DFT results

DFT-r2SCAN run on BaC3P3O9NH10 in P-1 finished: V/N = 10.2 Å³/atom [lab value: volume = 10.11 Å³/atom (293 K, diffraction)]